First-principles data

monocalcium aluminate (P2$_{1}$/m, No. 11) by DFT (r2SCAN) → ΔH$_{f}$ -3.33 eV per atom; vs experimental value: CaAl2O4 (P21/c): formation enthalpy -2327 kJ/mol (298 K)
Rb$_{3}$I$_{2}$Br (Immm, No. 71) by r2SCAN+rVV10 → mass density 3.57 g cm⁻³, energy relative to the most stable decomposition products 8 meV per atom, E$_{coh}$ 2.94 eV per atom
MnFeF4 (I41md) by r2SCAN+U → cell volume per atom 12.7 Å³/atom
Ba$_{4}$GeSiO$_{4}$ (Pmn2$_{1}$, No. 31) by DFT (r2SCAN) → computed E$_{gap}$ 1.31 eV
tin monosulfide (R$\bar{3}$m, No. 166) by r2SCAN+rVV10 → mass density 4.78 g cm⁻³, energy relative to the most stable decomposition products 102 meV per atom, E$_{coh}$ 3.69 eV per atom; vs experimental value: SnS (Pnma): cohesive energy 682 kJ/mol (heats of formation); SnS (orthorhombic, Pnma): density 5.22 g/cm³ (298 K)
Ir$_{3}$Gd (Pm$\bar{3}$m, No. 221) by DFT (r2SCAN) → shear modulus 105 GPa, E 272 GPa
ZnNi$_{2}$Se (I4/mmm, No. 139) by DFT (r2SCAN) → cell volume per atom 12.8 Å³/atom
lead carbonate (R3m, No. 160), gap: own, wavelength: 589, thickness: 500 by r2SCAN+rVV10 with independent particles and r2SCAN+rVV10's gap, at 589 nm → sub-direct-gap refractive index n(589 nm) 2.15, optical birefringence at λ = 589 nm (provided ħω is below the direct bandgap) 0.297
cesium germanium chloride (Ama2, No. 40) by a learned potential, harmonic, on a structure that the potential relaxed and DFT didn't → frequency of the softest zone-centre optic mode with a machine-learning interatomic potential (negative when imaginary) -10 cm^-1, ML-potential frequency of the top Gamma-point phonon excluding the LO shift 334 cm^-1, lowest vibrational wavenumber among modes that double the unit cell (machine-learned force field, negative when imaginary) -14 cm^-1, most negative phonon frequency (MLIP, 0 if no imaginary modes) -14 cm^-1, upper limit of the phonon spectrum predicted by an ML potential 345 cm^-1; vs experimental value: CsGeCl3 (R3m): highest zone-centre phonon 237 cm⁻¹ (powder, unpolarised Raman)
Ti4Co4Si7 (I4/mmm) by DFT (r2SCAN) → computed E$_{gap}$ 0.00 eV
VZrSi (P4/nmm, No. 129) by DFT (r2SCAN) → ΔH$_{f}$ -0.81 eV per atom
Sn$_{5}$AlAu$_{4}$ (P3m1, No. 156) by DFT (r2SCAN) → mass density 10.05 g cm⁻³, E$_{coh}$ 3.48 eV per atom, DOS(E$_{F}$) 0.309 per eV per atom
PdBa$_{3}$S$_{5}$ (P6$_{3}$/mcm, No. 193) by r2SCAN+rVV10 → mass density 5.11 g cm⁻³, energy relative to the most stable decomposition products 147 meV per atom, E$_{coh}$ 4.56 eV per atom, DOS(E$_{F}$) 0.25 per eV per atom
TiZr$_{2}$I$_{6}$ (P$\bar{3}$m1, No. 164) by r2SCAN+rVV10 → ΔH$_{f}$ -0.98 eV per atom
CrMnBeO$_{4}$ (P2$_{1}$/c, No. 14) by r2SCAN+U → largest atomic magnetic moment 3.38 Bohr magnetons, saturation magnetization 0.54 T, energy by which FM order is favored over the best competing order -21 meV per magnetic atom
CuBr (R3m) by rev-vdW-DF2 → cell volume per atom 22.3 Å³/atom; vs experimental value: CuBr (F-43m): volume 23.09 Å³/atom (diffraction)